Benchmark for KBC9N3F5 (P21/c)

Volume. Calculations give 14.81 Å³/atom with r2SCAN. Measurements give 14.65 Å³/atom (123 K, diffraction).